{"formula": "FeAu4", "sg": "R-3m", "xc": "MACE-MPA-0 (machine-learned potential)", "volume [Å³/atom]": 17.1}
{"formula": "half-Heusler ZrCoBi", "case": "-0.5% strain applied along the [001] axis", "xc": "GGA-PBE", "volume [Å³/atom]": 20.3}
{"formula": "Zr3W3Zn4", "sg": "Amm2", "xc": "PET-OMAD-S (machine-learned potential)", "volume [Å³/atom]": 16.4}
{"formula": "ThBi2", "sg": "P4/nmm", "case": "at 1 GPa", "observed": "ThBi2 (P4/nmm) at ambient pressure: volume 31.27 Å³/atom (diffraction)", "xc": "GGA-PBEsol", "volume [Å³/atom]": 30.5}
{"formula": "monazite-type bismuth phosphate", "sg": "P2_1/c", "observed": "BiPO4 (P21/m): volume 13.44 Å³/atom (diffraction)", "xc": "SevenNet-0 (machine-learned potential)", "volume [Å³/atom]": 12.8}
{"formula": "GaAlPAs", "sg": "Pmm2", "case": "+0.5% isotropic strain within the (001) plane", "xc": "LDA", "volume [Å³/atom]": 21.4}
{"formula": "Ge3Si3N8", "sg": "R3", "xc": "GGA-PBEsol", "volume [Å³/atom]": 10.4}
{"formula": "wurtzite mercury telluride", "observed": "HgTe (F-43m): volume 33.70 Å³/atom (diffraction)", "xc": "GGA-PBE", "remark": "doubtful", "volume [Å³/atom]": 36.9}
{"formula": "WTaS3Se", "sg": "Pm", "xc": "PBE+D3(BJ)", "volume [Å³/atom]": 18.8}
{"formula": "Cr2Ti2O7", "sg": "C2/m", "xc": "PBE+U", "volume [Å³/atom]": 12.6}
{"formula": "HgZrTa2O8", "sg": "Cm", "xc": "SevenNet-0+D3(BJ) (machine-learned potential)", "volume [Å³/atom]": 13.4}
{"formula": "CoAu2Cu3", "sg": "P2/m", "case": "+1% isotropic strain within the (001) plane", "xc": "GGA-PBE", "volume [Å³/atom]": 14.1}
{"formula": "ordered Si3.5Ge0.5C3", "sg": "R3m", "case": "under an applied pressure of 8 GPa", "xc": "rev-vdW-DF2", "remark": "doubtful: the cell's symmetry or starting geometry may have kept it from a lower structure", "volume [Å³/atom]": 11.0}
{"formula": "Na3As-type sodium antimonide", "observed": "volume 29.48 Å³/atom (diffraction)", "xc": "r²SCAN", "volume [Å³/atom]": 29.0}
{"formula": "ordered Ta0.8Nb0.2N", "sg": "Amm2", "case": "-2% isotropic strain within the (001) plane", "xc": "GGA-PBEsol", "volume [Å³/atom]": 10.3}
{"formula": "ordered Ga0.5Al0.5As", "sg": "Cm", "xc": "LDA", "volume [Å³/atom]": 22.1}
{"formula": "β-indium monoselenide", "xc": "r2SCAN+rVV10+SOC", "volume [Å³/atom]": 29.6}
{"formula": "SiWO5", "sg": "I4mm", "case": "at 3 GPa", "xc": "r²SCAN", "volume [Å³/atom]": 14.4}
{"formula": "Sc2TaAsN4", "sg": "P-6m2", "xc": "GGA-PBE", "volume [Å³/atom]": 11.4}
{"formula": "NdAlSi", "sg": "I4_1md", "case": "+1.5% isotropic strain within the (001) plane", "xc": "PET-OMat-S (machine-learned potential)", "volume [Å³/atom]": 22.2}
{"formula": "In3Ge", "sg": "Fm-3m", "xc": "LDA", "volume [Å³/atom]": 23.1}
{"formula": "CsPt2Se3", "sg": "R-3m", "case": "-1% biaxial strain in the (10-10) plane", "xc": "PET-OMat-S (machine-learned potential)", "volume [Å³/atom]": 29.5}
{"formula": "ordered Cd0.5Zn0.5Te", "sg": "P3m1", "case": "-1% isotropic strain within the (0001) plane", "xc": "PET-MAD-S 1.6 (machine-learned potential)", "volume [Å³/atom]": 31.3}
{"formula": "ordered Ge0.75Si0.25O2", "sg": "R-3", "xc": "rigid-ion Morse (force field)", "volume [Å³/atom]": 8.7}